Simulation summary

Mg2MnSe3 (space group C2/m), +1% isotropic strain within the (100) plane; PBEsol; atomic volume 20.0 Å^3/atom
ordered Cd0.5Hg0.5Se (space group R3m); PBE; atomic volume 30.5 Å^3/atom
HP3-S2Si, -0.8% isotropic strain within the (001) plane; revPBE+D3(BJ) (remark: doubtful: it relaxed to a cell whose proportions differ from the given one's by over 8%); atomic volume 19.8 Å^3/atom [lab value: unstrained S2Si (I-42d): volume 21.34 Å³/atom (diffraction)]
La4NiOS6 (space group P63mc); PBE; atomic volume 22.0 Å^3/atom